Simulation summary

tetragonal KAgSn3 in I4mm, (101) surface plane by DFT-r2SCAN (remark: on the second side of (101), C next to Sn, H to Ag and Sn) => r2SCAN activation energy for dissociation of adsorbed CH4 2.42 eV, activation barrier Ea for dissociative adsorption of CH4(g) calculated with the r2SCAN functional 2.309 eV, r2SCAN transition-state energy for CH4 dissociation 2.31 eV
tetragonal LaBiOSe2 in P4/nmm by rev-vdW-DF2 => formation enthalpy -1.8 eV atom⁻¹
cubic UNi4In in F-43m, H interstitial defect (H_{i}) by DFT-r2SCAN => H–host binding energy for a single guest atom 0.00 eV, V(host + one H atom) − V(host) 4.6 Å^3, change in total magnetic moment of the cell on adding one H atom 0.00 μB
rhombohedral ThZr2Co9 in R-3m by DFT-r2SCAN => elongation of the equilibrium crystal habit 1.05, equilibrium crystal shape (ECS) flatness 1, relative area of the most exposed facet family in the Wulff construction 28 %, Wulff-averaged surface energy 2.09 J/m², 5 nm particle formation energy 0.085 eV atom⁻¹, sphericity of the Wulff shape 0.97
trigonal ZnHfN2 in P3m1 by r2SCAN+rVV10 => crystal density 9.43 g/cm3, energy above the convex hull of competing phases -67 meV per atom, E_coh 5.74 eV atom⁻¹
monoclinic Ag2CdSnTe2Se2 in C2 by the study of doping limits (r2SCAN+rVV10, against HSE06's band edges) => n-type doping limit below the CBM 0.04 eV, p-type doping limit relative to the valence band maximum 0.19 eV
rhombohedral ZnAlSbTe in R3m by DFT-r2SCAN => ε_elec from r2SCAN 9.02
trigonal ordered MoTe0.5Se1.5 in P3m1 by DFT-HSE06 => calculated minimum direct energy gap 1.35 eV, bandgap calculated with spin–orbit coupling (SOC) 1.05 eV [observed: MoTe0.5Se1.5 (alloy, P63/mmc): optical gap = 1.42 eV (1 layer, photoluminescence peak)]
beta-aluminium telluride, Na replacing Al (Na_{Al}) by the study of a defect in DD-RSH-CAM (with r2SCAN+rVV10's lattice and size correction) => defect acceptor level above the VBM (DD-RSH-CAM) 0.89 eV, min(ET − EV, EC − ET) for the deepest defect level in DD-RSH-CAM 0.89 eV
Mg4Cd11BeTe16 in I-42m by HSEsol => volume per atom 33 Å³ per atom
ThPd2Si2 in I4/mmm by DFT-r2SCAN => shear modulus 68 GPa, Young's modulus (Y) 179 GPa
tetragonal Sc4GeS3 in I4/mmm, (100) surface plane by DFT-r2SCAN => work function 3.2 eV
La3BiO6 in R-3 by DFT-HSE06 => calculated minimum direct energy gap 3.97 eV
hexagonal Sc3S4 in P63/m by DFT-r2SCAN => {0001} Wulff area fraction 1 %
orthorhombic HgBeSe2 in Pna21 by r2SCAN+rVV10 => magnetic moment per atom 0.0 μB/atom
rhombohedral Ag2HfTeO6 in R3 by DFT-r2SCAN => ε_elec from r2SCAN 4.43